{"compound": "c-boron nitride", "system": "-4.5% (001) biaxial strain", "method": "DFT-PBE", "atomic volume [Å3/atom]": 5.6, "experiment": "unstrained BN (F-43m): volume = 5.91 Å³/atom (diffraction)"}
{"compound": "calcium cyanamide", "space_group": "No. 166", "method": "DFT-r2SCAN", "atomic volume [Å3/atom]": 14.5, "experiment": "volume = 14.54 Å³/atom (diffraction)"}
{"compound": "zinc-blende gallium(III) arsenide", "space_group": "No. 216", "system": "pressurized to 2 GPa", "method": "DFT-r2SCAN", "atomic volume [Å3/atom]": 22.3, "experiment": "GaAs (F-43m) at ambient pressure: volume = 22.59 Å³/atom (diffraction)"}
{"compound": "zinc-blende boron phosphide", "space_group": "No. 216", "system": "under uniaxial strain of +0.5% in the [111] direction", "method": "DFT (LDA)", "atomic volume [Å3/atom]": 11.4, "experiment": "unstrained BP (F-43m): volume = 11.77 Å³/atom (diffraction)"}
{"compound": "AlInSb2", "space_group": "No. 115", "method": "LAK", "atomic volume [Å3/atom]": 33.9}
{"compound": "ZnO", "space_group": "F-43m", "method": "DFT-PBEsol", "atomic volume [Å3/atom]": 11.8, "experiment": "ZnO (P63mc): volume = 11.80 Å³/atom (diffraction)"}
{"compound": "rock-salt strontium telluride", "system": "under uniaxial strain of -2% in the [001] direction", "method": "DFT-PBEsol", "atomic volume [Å3/atom]": 35.6}
{"compound": "AlBAs2", "space_group": "No. 115", "system": "+2% (001) biaxial strain", "method": "PBE+D3(BJ)", "atomic volume [Å3/atom]": 18.6}